Simulation summary

Q: What does Tersoff (force field) give for β-gallium nitride (+3% strain applied along the [111] axis)?
A: The atomic volume is 11.6 Å3/atom.
Experiment gives unstrained GaN (P63mc) a volume of 11.52 Å³/atom (diffraction).

Task: estimate the rVV10 result for CaGeBr4 in #12 (remark: without LO-TO splitting).
Answer: ω_max(Γ) 223 cm⁻¹

Task: estimate the LDA result for Ba2ScNaO4 in #123.
Answer: CBM effective mass 0.42 mₑ

Q: What does LAK give for Ti4N in #221?
A: The atomic volume is 14.9 Å3/atom.

Task: estimate the PBEsol result for In2Ga4P3Sb3 in #156 (with the lattice vectors of In2Ga4P3As3).
Answer: calculated VBM–CBM gap 0.00 eV

Q: What does PBEsol give for Sc3InS6 in #146?
A: The θ_D^el is 359.5 K.

Q: What does HSE06 give for NaLiSc2Te4 in I-4 (on the lattice of NaLiGa2Te4)?
A: The average nearest-neighbor distance ⟨d_NN⟩ is 2.736 Å and the ⟨d⟩ from the Sc site to its 4 NNs is 2.740 Å.

Q: What does HSE06 give for CdSnSe in #156?
A: The calculated VBM–CBM gap is 0.00 eV.

Q: What does PET-MAD-S 1.6 (machine-learned potential) give for Cu2GaAlS3Se in P1 (remark: without LO-TO splitting)?
A: The ω_max(Γ) is 416 cm⁻¹.

Task: estimate the r2SCAN result for Rb2KTlI4 in P2/m (+2.4% uniaxial strain along [100], other dimensions held).
Answer: strain energy per atom 1.641 meV/atom and uniaxial tensile stress (negative in compression) 0.450 GPa

Q: What does r2SCAN give for Cu2CdSnS2Se2 in #42 (remark: without LO-TO splitting)?
A: The ω_max(Γ) is 314 cm⁻¹.

Task: estimate the PBEsol result for Zn4TaPN6 in #8 (remark: without LO-TO splitting).
Answer: ω_max(Γ) 893 cm⁻¹